We ran GFN1-xTB (tight binding) on a Sb dopant on a Ge site (Sb_Ge) in GeSi4C5 [P3m1, trigonal] (1-in-4 replacement) and found that its calculated widest gap in the density of states around EF is 1.319 eV and its calculated gap between the highest occupied and lowest unoccupied levels is 0.000 eV.
We ran GFN1-xTB (tight binding) on a P dopant on a Si site (P_Si) (site 1 of 3) in Ge7Si3 [Cm, monoclinic] (1-in-9 replacement) and found that its calculated widest gap in the density of states around EF is 0.296 eV and its calculated gap between the highest occupied and lowest unoccupied levels is 0.000 eV.
When neutral O at an interstitial site (O_i) in CuAu-ordered GaAlN2 [P-4m2, tetragonal] (calculated in a cell of 32 atoms) is calculated with GLLB-SC, the calculated widest gap in the density of states around EF is 4.062 eV and the calculated gap between the highest occupied and lowest unoccupied levels is 4.062 eV.
When N substituting for O in α-cristobalite GeO2 [P41212] (1 in 16) is calculated with HSE06@PBE (remark: doubtful), the calculated widest gap in the density of states around EF is 3.193 eV. Experiment gives undoped GeO2 (rutile, P42/mnm) an optical gap of 5.35 eV (direct-allowed transition).
When hexagonal diamond Si is calculated with PBE, the calculated widest gap in the density of states around EF is 0.609 eV and the calculated gap between the highest occupied and lowest unoccupied levels is 0.609 eV. Experimentally, it has an optical gap of 1.2 eV (4H, single crystal).
When monoclinic ZrO2 [P2_1/c, monoclinic] is calculated with mBJ, the calculated widest gap in the density of states around EF is 4.684 eV and the calculated gap between the highest occupied and lowest unoccupied levels is 4.684 eV. Measurements on it find a band gap of 5.5 eV.
We ran HSE06+D3(BJ) on a Hg dopant on an Al site (Hg_Al) in AlBN2 [Pmc2_1, orthorhombic] (dopant: Hg, 25%) and found that its calculated widest gap in the density of states around EF is 2.793 eV, its calculated gap between the highest occupied and lowest unoccupied levels is 0.000 eV, its net spin magnetisation per cell is 1 Bohr magnetons and its highest spin magnetic moment among all atomic sites is 0.266 Bohr magnetons.
When Mg2CdO3 [Immm, orthorhombic] is calculated with MS2, the calculated widest gap in the density of states around EF is 1.767 eV and the calculated gap between the highest occupied and lowest unoccupied levels is 1.767 eV.
We ran PBE on a neutral Li interstitial in Ba2HfZrO6 [P4/mmm] (30-atom cell) and found that its calculated widest gap in the density of states around EF is 3.380 eV and its calculated gap between the highest occupied and lowest unoccupied levels is 0.000 eV.
We ran optB88-vdW on Zn substituting for Ga (site 2 of 2) in GaAlAs2 [P1] (1 in 8) and found that its calculated widest gap in the density of states around EF is 1.083 eV and its calculated gap between the highest occupied and lowest unoccupied levels is 0.000 eV.
When neutral La on the Nb site (La_Nb) (site 2 of 2) in LaYNb2O8 [C2, monoclinic] (calculated in a cell of 24 atoms) is calculated with revPBE, the calculated widest gap in the density of states around EF is 2.614 eV and the calculated gap between the highest occupied and lowest unoccupied levels is 0.393 eV.
We ran PBEsol on a neutral O-site vacancy (V_O) (7-fold site) in Rb3CuO2 [P2_1/c, monoclinic] (calculated in a cell of 24 atoms) and found that its calculated widest gap in the density of states around EF is 0.982 eV and its calculated gap between the highest occupied and lowest unoccupied levels is 0.982 eV.